Calculations on Cs₂ReCl₆ (Fm-3m, cubic) with SCAN yield an average volume per atom of 30 Å³/atom. In the lab, it shows a volume of 29.96 Å³/atom (diffraction).

With DFT (r2SCAN), we obtain for NiRh₂Al₃ (P-3m1, trigonal) an average volume per atom of 13 Å³/atom.

Calculations on TiBrI2 (Ama2) (+1% uniaxial strain along [010]) with rVV10 (remark: doubtful) yield an average volume per atom of 33 Å³/atom.

Calculations on FrK2AgAu2Bi2 (C2/m) with DFT (r2SCAN) yield an average volume per atom of 34 Å³/atom.

With hybrid DFT (HSE06), we obtain for SrCu2GeS4 (P3221) (+4.5% uniaxial strain along [11-20]) an average volume per atom of 21 Å³/atom. Experimentally, unstrained SrCu2GeS4 (P32) has a volume of 20.81 Å³/atom (diffraction).

Calculations on Pd₁₂InSn₂ (I4/m, tetragonal) with DFT (r2SCAN) yield an average volume per atom of 16 Å³/atom.

With PET-OMat-S (machine-learned potential), we obtain for Co₃Rh₅ (P4/mmm, tetragonal) an average volume per atom of 13 Å³/atom.

With hybrid DFT (HSE06), we obtain for Ba₂ZnTeO₆ (R-3m, rhombohedral) an average volume per atom of 14 Å³/atom.